formula & space group & case & method & remark & result & experiment \\
\hline
NiCu$_2$ & Immm, orthorhombic & - & DFT (PBE) & - & volume 12 Å³/atom & - \\
Ge2SeTe & P21/m & sheet, 1 layer & rev-vdW-DF2 & - & ionization potential 4.5 eV & - \\
CsGaS$_2$-mC16 & C2/c, monoclinic & - & r2SCAN meta-GGA & - & lattice constant a 7.497 Å; lattice constant b 12.33 Å; lattice constant c 5.923 Å; density 3.514 g/cm³; mean distance to the nearest neighbour 2.638 Å; mean distance from Cs to its 8 nearest neighbours 3.725 Å & a = 10.572, b = 10.571, c = 16.085 Å (monoclinic TlGaSe2 type, layered, single crystal, 293 K, single-crystal XRD, on the paper's own axes) \\
ordered KCl$_{0.6}$Br$_{0.4}$ (11-20) surface & R-3m, rhombohedral & slab thickness = 9.0 Å & PBE+D3 & doubtful: it includes the strain energy of another functional's geometry & surface energy 0.4 J/m2 & - \\
Pt$_3$PdBi$_8$ (0001) surface & R-3, rhombohedral & slab thickness = 11.7 Å & DFT (PBE) & - & surface energy 0.8 J/m2 & - \\
YSc2Sb3 & Immm & - & DFT (PBE) & - & volume 27 Å³/atom & - \\
ordered In$_{0.75}$Ga$_{0.25}$P (010) surface & Cm, monoclinic & slab thickness = 4.1 Å & DFT (PBEsol) & - & surface energy 0.6 J/m2 & - \\
ordered LiMg$_{0.5}$Cd$_{0.5}$ (110) surface & Fm-3m, cubic & slab thickness = 11.8 Å & PW91 & doubtful & density of states within about 0.2 eV of the Fermi level 0.442 states/eV per atom & - \\